Simulation summary

Crystal	Symmetry	System	Functional	net magnetization [μB per atom]	measured
Pb2TiNbO6	P4/mmm	-	LAK	0.1	-
CaNi2As2O8	R-3	-	r2SCAN	0.0	-
tetragonal Zr$_{2}$FeB$_{2}$	P4/mbm	applied [001]–[100] shear of +2.4%	PBE	0.1	-
1T-vanadium disulfide	-	cell parameters taken from PtS$_{2}$	TPSS	0.4	-
rhombohedral CrTaC$_{2}$	R$\bar{3}$m	-	PBE	0.5	-
monoclinic Cr$_{3}$SnO$_{8}$	C2/m	P = 3 GPa	PBEsol	0.5	-
Eu3Ni4In4	I-43m	-	PBEsol	1.9	-
cubic iron monosilicide	P2$_{1}$3	cell parameters taken from RuSi	PW91	0.5	unstrained FeSi (phase not stated): saturation moment per atom = 0.1 μB (5 K, disordered alloy, per Fe atom, magnetisation measurements)
trigonal Pt$_{2}$NiCu$_{3}$	P$\bar{3}$m1	-	PBE	0.1	-
trigonal Cd$_{3}$MnAs$_{2}$I$_{2}$	P3m1	FM state	r2SCAN	0.6	-
orthorhombic lithium manganese(III) oxide	-	(010)-plane biaxial strain: +1%	LAK	0.0	-
VNbS4	-	sheet, +2% uniaxial strain along a shortest lattice vector, other dimensions held	PBE	0.3	-
tetragonal manganese mononitride	I$\bar{4}$m2	(001)-plane biaxial strain: -0.75%	PBE	0.0	-
rhombohedral NiCu	R$\bar{3}$m	cell parameters taken from PtCu	LAK	0.5	-
L10 CoPt	P4/mmm	-	PBEsol	1.1	net moment = 1.2 μB/atom
orthorhombic Fe$_{7}$Pt$_{8}$Ni	Cmmm	-	PBEsol	1.5	-